DFT results

Calculations on Rb2Ag2HfS4 (space group C222) with GGA-PBEsol yield an E_f of -1.05 eV per atom.
With optB88-vdW, we obtain for Mo2S6V (space group C2/m) a net magnetic moment μ of 0.02 Bohr magnetons per atom.
Calculations on Hf3Pt4 (space group I4/mmm) (in the unit cell of Ta3Pt4) with r²SCAN yield a mean distance to the closest neighbouring atom of 2.688 Å and an avg. 1NN shell distance (Hf site) of 2.954 Å.
With GGA-PBEsol, we obtain for C4MoSi2Ti (space group P3m1) a lowest optical phonon frequency at Γ (imaginary shown as negative) of 92.67 cm⁻¹.
With RPA@r²SCAN, we obtain for AuCu2Li (space group I-4m2) an E_f of -0.19 eV per atom.
Calculations on stannite copper cadmium tin selenide (space group I-42m) (-3% strain along [100], no Poisson relaxation) with vdW-DF yield a calculated energy band gap of 0.00 eV. As measured, unstrained Cu2CdSnSe4 (I-42m) has a band gap of 0.89 eV.
With r²SCAN, we obtain for Au8InSn2 (space group C2/m) (ε_biax = -1.5% in the (001) plane) an average DOS within approximately ±0.4 eV of the Fermi level of 0.318 states/eV per atom.
Calculations on SrCuSeF (space group P4/nmm) with GGA-PBEsol (remark: doubtful) yield a hole effective mass m_h* harmonically averaged over directions of 0.607 mₑ.
With GGA-PBEsol, we obtain for C4H4As8 (space group P21/c) (P = 16 GPa) a volume of 12.2 Å3/atom.
Calculations on Au5PdZn4 (space group Cmmm) with GGA-PBEsol yield an E_f of -0.26 eV per atom.
With r²SCAN+rVV10, we obtain for nickel ditelluride (space group P63/mmc) a volume of 23.8 Å3/atom. When NiTe2 (P-3m1) is measured, the volume is 22.94 Å³/atom (diffraction).
Calculations on FH5K2Sn (space group I4mm) with r²SCAN yield a calculated energy band gap of 2.14 eV.
With HSE, we obtain for FeO4Pt (space group Imm2) a volume of 9.7 Å3/atom.
With HSE, we obtain for As2Ni2Yb (space group I4/mmm) (ε_biax = -1% in the (100) plane) an average DOS within approximately ±0.2 eV of the Fermi level of 0.345 states/eV per atom, an elastic strain energy of 2.377 meV/atom and a mean in-plane normal stress in the tension-positive convention of -2.458 GPa.
Calculations on Co10NbW (space group P312) (P = 1.5 GPa) with GGA-PBEsol yield a net magnetic moment μ of 0.73 Bohr magnetons per atom.
With GGA-PBEsol, we obtain for AlAu5P (space group P4/mmm) a bulk modulus of 139 GPa.
With TM, we obtain for Sr3ZnO4 (space group Pm-3m) an E_f of -2.29 eV per atom.
With r²SCAN, we obtain for CHfSiW (space group R3m) (P = 20 GPa) a volume of 13.1 Å3/atom.
Calculations on Lu2MoO6 (space group I-42m) with r²SCAN yield a calculated smallest valence-to-conduction band gap at the same k-point of 3.900 eV.
With MS2, we obtain for Nb3Al (space group P4/mmm) (remark: doubtful: it includes the strain energy of another functional's geometry) an E_f of -0.18 eV per atom. In the lab, Nb3Al (Pm-3n) shows a formation enthalpy of -77 kJ/mol (powder, 298 K, Knudsen effusion vapour pressure).
With rigid-ion Morse (force field), we obtain for O10Sn3Sr4 (space group I4/mmm) (+2.4% biaxial strain in (100), no Poisson relaxation) an elastic strain energy of 14.86 meV/atom and a mean in-plane normal stress in the tension-positive convention of 6.552 GPa.
With PET-OMat-S (machine-learned potential), we obtain for CaINSr (space group R-3m) a bulk modulus of 45 GPa.
Calculations on C6Cl2N4S2 (space group P21/c) (P = 6 GPa) with r²SCAN+D3(BJ) yield a calculated energy band gap of 0.61 eV.
Calculations on Co4Ga3V (space group P4/mmm) with GGA-PBEsol yield a ρ of 8.930 g/cm3, a mean distance to the closest neighbouring atom of 2.456 Å, an a of 2.843 Å, a length of lattice vector c of 11.41 Å and a ⟨d_NN⟩ (V site, 8-fold coordination) of 2.439 Å.
With OFR2, we obtain for Cr3Te2Se2 (space group C2/m) (spins alternating (010) planes) an average DOS within approximately ±0.4 eV of the Fermi level of 0.379 states/eV per atom and a highest spin magnetic moment among all atomic sites of 3.355 Bohr magnetons.
Calculations on AlFe7 (space group Fm-3m) (in the unit cell of Ni7Al) with GGA-PBEsol (remark: doubtful) yield an average DOS within approximately ±0.2 eV of the Fermi level of 1.282 states/eV per atom, a spin polarization near the Fermi level of -4.71 % and a highest spin magnetic moment among all atomic sites of 2.045 Bohr magnetons.
With SevenNet-0 (machine-learned potential), we obtain for C54 titanium digermanide (space group Fddd) (+3% strain along [100], no Poisson relaxation) an elastic strain energy of 5.997 meV/atom and a σ (uniaxial, tension positive) of 4.022 GPa.
Calculations on SiTiV (space group P4/nmm) with r²SCAN yield a volume of 14.4 Å3/atom.
With GGA-PBEsol, we obtain for Cu5Sn (space group Cmmm) an average DOS within approximately ±0.2 eV of the Fermi level of 0.285 states/eV per atom.
Calculations on C15H7Cl2N4O2 (space group P21/c) (P = 2 GPa) with PET-MAD-S 1.6+D3(BJ) (machine-learned potential) yield a volume of 10.6 Å3/atom. Measurements on C15H7Cl2N4O2 (P21/c) at ambient pressure find a volume of 11.85 Å³/atom (293 K, diffraction).
With r²SCAN+rVV10, we obtain for C2Cl16Si6 (space group P-1) (P = 3 GPa) a calculated energy band gap of 4.83 eV.
With r²SCAN, we obtain for O8Pt3 (space group R-3) an average DOS within approximately ±0.4 eV of the Fermi level of 0.604 states/eV per atom.